Benchmark for RuIn3 (P42/mnm)

Lattice thermal conductivity at 300 K. Calculations give 4.04 W/(m K) with Boltzmann equation in PET-MAD, on a structure that the potential relaxed and DFT didn't, by the Boltzmann equation in a learned potential. Experiment gives 5.5 W/(m K) (thermal conductivity, 300 K, less the electrons' part, lattice part) and 2 W/(m K) (thermal conductivity, polycrystal, 290 K, steady state).